Benchmark for Cr3Si-type Nb3Rh

Band gap
- calculated, DFT-LDA: 0.00 eV
- calculated, r2SCAN meta-GGA: 0.00 eV
- calculated, GGA-PBEsol: 0.00 eV
- calculated, vdW-DF-cx: 0.00 eV
- calculated, OFR2: 0.00 eV
- calculated, GGA-PBE: 0.00 eV
- calculated, TPSS: 0.00 eV
- calculated, WC: 0.00 eV
- calculated, HSE06 hybrid DFT: 0.00 eV
- calculated, MS-B86bl: 0.00 eV
- calculated, mBEEF: 0.00 eV
- calculated, vdW-DF3-opt1: 0.00 eV
- calculated, BEEF-vdW: 0.00 eV
- calculated, GW (G0W0 from PBEsol): 0.00 eV
- measured: 0 eV (A15, a metal, no gap)

Lattice constant a
- calculated, GGA-PBE: 5.16 Å
- calculated, GGA-PBEsol: 5.105 Å
- calculated, r2SCAN meta-GGA: 5.148 Å
- measured: 5.115 Å (A15, quenched from 1000 C, X-ray diffraction)
- measured: 5.132 Å (W3O type (cP8), polycrystal, X-ray diffraction)
- measured: 5.137 Å (A15)
- measured: 5.12 Å (A15)

Volume
- calculated, SevenNet-0 (machine-learned potential): 17.43 Å³/atom
- calculated, GGA-PBEsol: 16.63 Å³/atom
- calculated, GGA-PBE: 17.2 Å³/atom
- calculated, vdW-DF-cx: 16.79 Å³/atom
- calculated, DFT-LDA: 16.34 Å³/atom
- calculated, SCAN+rVV10: 16.8 Å³/atom
- calculated, HSE06 hybrid DFT: 16.82 Å³/atom
- calculated, MS1: 16.88 Å³/atom
- calculated, MS-B86bl: 16.91 Å³/atom
- calculated, r2SCAN meta-GGA: 17.05 Å³/atom
- calculated, BEEF-vdW: 17.3 Å³/atom
- calculated, WC: 16.71 Å³/atom
- calculated, SevenNet-l3i5 (machine-learned potential): 17.46 Å³/atom
- calculated, r2SCAN-L: 17.18 Å³/atom
- measured: 16.73 Å³/atom (diffraction)

Superconducting temperature
- calculated, r2SCAN meta-GGA: 0.54 K
- calculated, r2SCAN, by Allen and Dynes formula: 0.6 K
- calculated, r2SCAN, by McMillan's formula: 0.59 K
- measured: 2.64 K (A15)